DFT results

At the DFT-PBE level, a (100)-oriented monoclinic Li₃Mo₂AlO₆ surface in C2/m, #12 (film thickness 13.5 Å) (remark: doubtful: it includes the strain energy of another functional's geometry) shows an E_surf of 2.23 J/m^2. At the MACE-MPA-0+D3(BJ) (machine-learned potential) level, a neutral O self-interstitial in rhombohedral Zn₃InAlO₆ in R3m, #160 (relative to the pure elements, supercell of 33 atoms) shows a ΔE_f of 1.54 eV. At the PET-OMAD-S (machine-learned potential) level, monoclinic La₂Au₆SnSiAl₂ in C2/m, #12 shows a Θ_D (elastic) of 211.5 K. At the r2SCAN+D3(BJ) level, As replacing Se in trigonal Mo₂SeTe₃ in P3m1, #156 (1/4 substitution) shows a computed highest occupied to lowest unoccupied eigenvalue gap of 0.000 eV. At the PBE+D3(BJ) level, a sheet of Janus SnSSe in P3m1 (2 layers) (remark: doubtful) shows a valence band maximum below the vacuum level of 5.84 eV. At the DFT (LDA) level, monoclinic Ta₂PdS₆ in C2/m, #12 shows a volume of 18.0 Å³ per atom. Measurements on it find a volume of 19.25 Å³/atom (diffraction). At the DFT (LDA) level, a neutral As antisite on the Al site in zinc-blende AlAs (32-atom cell, As-rich growth conditions) (remark: doubtful: it includes the strain energy of another functional's geometry) shows a ΔE_f of 1.32 eV. At the DFT-PBE level, a (110)-oriented orthorhombic CoNiSi₂ surface in Pmm2, #25 (film thickness 8.7 Å) shows a work function of 4.89 eV. According to PET-OMat-S (machine-learned potential), MoGeSi in P21/m has a volume of 15.2 Å³ per atom. According to PBE+D3(BJ), a freestanding sheet of rhombohedral Sb₂SeTe₂ in R3m, #160 (1 layer thick) (remark: doubtful) has a conduction band minimum below the vacuum level of 4.54 eV. At the DFT-PBEsol level, CoSi in Pnma shows an average DOS within approximately ±0.4 eV of the Fermi level of 0.532 states/eV per atom. At the DFT-r2SCAN level, a freestanding sheet of Hf₄Zr₂Se₇S₅ shows a computed E_g of 0.99 eV. According to DFT-r2SCAN, a (112̄0)-oriented trigonal SnGe₂ surface in P3m1, #156 (d_slab = 8.5 Å, hydrogen termination) (remark: doubtful: it includes the strain energy of another functional's geometry) has a surface energy γ relative to the bulk crystal and gas-phase H₂ of 0.350 J/m^2. According to GFN1-xTB (tight binding), monoclinic AlGa₅NP₂As₃ in Cm, #8 has an alloy formation enthalpy from the Cm parent compounds Ga₆NP₂As₃ and Al₆NP₂As₃ of -28.96 meV per atom. According to DFT-PBEsol, geikielite (MgTiO₃) has a computed E_g of 3.63 eV. In experiments on MgTiO3 (R-3), the band gap is 3.7 eV (geikielite). At the DFT-PBE level, orthorhombic CrTaO₄ in Cmmm, #65 shows a softest optical mode frequency at q = 0 (negative if unstable) of 72.31 cm⁻¹. At the DFT (LDA) level, monoclinic BiSbAsPO₈ in Pm, #6 (remark: doubtful: it includes the strain energy of another functional's geometry) shows an alloy formation enthalpy from the Pm parent compounds BiSbAs₂O₈ and BiSbP₂O₈ of 9.244 meV per atom. According to PET-OMat-S (machine-learned potential), a (112̄0)-oriented hexagonal RuPt surface in P6̄m2, #187 (film thickness 8.2 Å) has an E_surf of 2.33 J/m^2. According to SevenNet-0 (machine-learned potential), a (001)-oriented cubic SrSi₂ surface (film thickness 4.9 Å) has an E_surf of 0.55 J/m^2. At the PBE0@PBE level, a (010)-oriented orthorhombic SnSiO₄ surface in Cmmm, #65 (film thickness 6.4 Å) shows a computed E_g of 4.07 eV. At the PET-MAD-S 1.6 (machine-learned potential) level, hcp Y in P6₃/mmc, #194 shows a volume of 33.6 Å³ per atom. Experiment gives Y (P63/mmc) a volume of 33.18 Å³/atom (diffraction). At the DFT-PBEsol level, In replacing Ge (next to 1 Ge and 3 Sn) in rhombohedral SnGe₃ in R3m, #160 (1/21 substitution) shows an average DOS within approximately ±0.4 eV of the Fermi level of 0.158 states/eV per atom. According to DFT-PBE, triclinic SnGeSi₄ in P1̄, #2 (remark: doubtful: it includes the strain energy of another functional's geometry) has a ΔH_f of 0.07 eV per atom. At the DFT-HSE06 level, In replacing Pb in tetragonal PbTiO₃ (25% In doping) (remark: doubtful) shows a computed largest energy gap near the Fermi level of 1.136 eV.